Q: What does HSE06@PBE give for orthorhombic MgGeN2 in Pna2_1 (+3% uniaxial strain along [010], other dimensions held)?
A: The calculated smallest direct gap is 3.797 eV.
In experiments on MgGeN2 (Pna21), the band gap is 4.28 eV (film, optical transmittance).

Task: estimate the r²SCAN result for WS2 in P6_3/mmc (at 3 GPa).
Answer: calculated smallest direct gap 2.027 eV
Measurements on WS2 (P63/mmc) at ambient pressure find a smallest direct gap of 1.97 eV (spectroscopic ellipsometry).

Q: What does PBEsol give for AlBN2 in Cm (+1.6% biaxial strain in the (100) plane)?
A: The calculated smallest direct gap is 3.193 eV.

Q: What does PBE give for ordered Sn1.5Ge1.5N4 in R-3m?
A: The calculated smallest direct gap is 0.252 eV.

Q: What does PBE+D3(BJ) give for SnPtS4 in P2/m?
A: The calculated smallest direct gap is 1.059 eV.

Task: estimate the PBEsol result for CO2 in P42/mnm.
Answer: calculated smallest direct gap 0.979 eV

Q: What does HSE06 give for Cu2Al2SbPCl2 in C2 (-0.8% biaxial strain in the (100) plane)?
A: The calculated smallest direct gap is 2.281 eV.

Q: What does HSE06@PBE give for GeSi2O6 in C2 (+1.5% biaxial strain in the (100) plane, other dimensions held)?
A: The calculated smallest direct gap is 6.441 eV.

Q: What does PBE give for GaN in P63/mmc?
A: The calculated smallest direct gap is 1.563 eV.
Experiment gives GaN (wurtzite, P63mc) a band gap of 3.4 eV (at Γ).

Task: estimate the PBE result for MgO in Fm-3m (-1.5% uniaxial strain along [110]).
Answer: calculated smallest direct gap 4.526 eV
As measured, unstrained MgO (Fm-3m) has a band gap of 7.8 eV (direct).

Q: What does PBE0@PBE give for SrAl2HfO6 in Imm2 (+1.6% biaxial strain in the (001) plane)?
A: The calculated smallest direct gap is 6.686 eV.

Q: What does PBE0@PBE give for LaLuO2S in P3m1 (-0.75% biaxial strain in the (0001) plane)?
A: The calculated smallest direct gap is 5.034 eV.

Q: What does PBE+D3(BJ) give for trigonal Se (+0.5% biaxial strain in the (0001) plane)?
A: The calculated smallest direct gap is 0.558 eV.
Experimentally, unstrained Se (P3221) has a smallest direct gap of 1.95 eV (at an unstated temperature).

Task: estimate the HSE03 result for GaBP2 in P-4m2.
Answer: calculated smallest direct gap 1.233 eV

Q: What does PBE give for BaCaHf2O6 in P4/mmm?
A: The calculated smallest direct gap is 3.993 eV.

Q: What does PBE0@PBE give for SnPb3Se2Te2 in Pm (remark: doubtful: the step to a band edge, which was taken from another method's bands, may not hold here)?
A: The calculated smallest direct gap is 1.277 eV.